{"compound": "Ca3B2C4N4", "space_group": "C2/m, No. 12", "method": "r2SCAN+rVV10", "net moment [μB per atom]": 0.00}
{"compound": "PtZnGa", "space_group": "F-43m, No. 216", "method": "GGA-PBE", "calculated band gap [eV]": 0.00}
{"compound": "Na4Mg5Se5Cl4", "space_group": "Pmmn, No. 59", "method": "HSE", "calculated least direct gap [eV]": 2.85}
{"compound": "Na3NbS4", "space_group": "I-43m, No. 217", "method": "r2SCAN+D3", "volume [Å³ per atom]": 22.0}
{"compound": "RbB3O5 (rubidium triborate)", "space_group": "I-4, No. 82", "method": "r²SCAN", "electronic permittivity": 2.45, "lowest optical vibration [cm⁻¹]": -108, "highest vibration at Γ, with the longitudinal shift [cm⁻¹]": 1478}
{"compound": "ThZrPt", "space_group": "F-43m, No. 216", "method": "r²SCAN", "largest atomic moment [μB]": 0.53, "magnetisation [T]": 0.00, "size of the spin polarisation at Fermi level [%]": 0.0, "lead of parallel spins over the best other order [meV per magnetic atom]": -13}
{"compound": "WOI4", "space_group": "I4/m, No. 87", "method": "HSE", "calculated least direct gap [eV]": 0.20}
{"compound": "Sr2Sb2O2Se3", "space_group": "C2/m, No. 12", "method": "r2SCAN+rVV10 with independent particles and HSE06's gap, at long wavelengths", "long-wave birefringence by independent particles": 1.358, "long-wave refractive index by independent particles": 3.23}
{"compound": "epsilon-titanium monoxide", "method": "r²SCAN", "spin polarisation of the current, negative for the minority spin [%]": 0.0, "lowest plasma frequency of any direction [eV]": 1.90, "highest plasma frequency of any direction [eV]": 1.97, "resistivity times mean free path [10⁻¹⁶ Ω m²]": 54.1, "resistivity times mean free path, along the best axis [10⁻¹⁶ Ω m²]": 52.9, "resistivity times mean free path, along the worst axis [10⁻¹⁶ Ω m²]": 56.8}
{"compound": "ZrMnCoNi", "space_group": "F-43m, No. 216", "method": "r²SCAN", "largest atomic moment [μB]": 3.88, "magnetisation [T]": 1.21, "size of the spin polarisation at Fermi level [%]": 80, "lead of parallel spins over the best other order [meV per magnetic atom]": 75}
{"compound": "Cu2TlIn6Bi", "space_group": "P4mm, No. 99", "method": "anisotropic Eliashberg theory in r2SCAN", "superconducting temperature by anisotropic Eliashberg theory in r2SCAN [K]": 2.6}
{"compound": "MgPdCuBe", "space_group": "P4/nmm", "method": "r²SCAN", "phonon-limited resistivity at 300 K along the best direction in r2SCAN [μΩ cm]": 6.98, "ratio of the highest to the lowest resistivity by direction in r2SCAN": 1.05, "phonon-limited resistivity at 77 K by Ziman's formula in r2SCAN [μΩ cm]": 1.14, "rise of the phonon-limited resistivity with temperature at 300 K in r2SCAN [% per K]": 0.377, "Drude lifetime of the electrons at 300 K in r2SCAN [fs]": 10.9, "plasma energy in r2SCAN [eV]": 7.97}
{"compound": "PbScO2F", "space_group": "P4/mmm", "method": "HSE", "calculated band gap [eV]": 2.59}
{"compound": "MnSbS2Br", "space_group": "C2/m, No. 12", "method": "r2SCAN+rVV10", "volume [Å³ per atom]": 22.8, "experimental value": "volume = 23.38 Å³/atom (diffraction)"}
{"compound": "CaAu", "space_group": "Cmcm, No. 63", "method": "r2SCAN+rVV10", "net moment [μB per atom]": 0.00}
{"compound": "Ga(NH2)F2", "space_group": "Amm2, No. 38", "method": "HSE06+D3", "volume [Å³ per atom]": 9.7}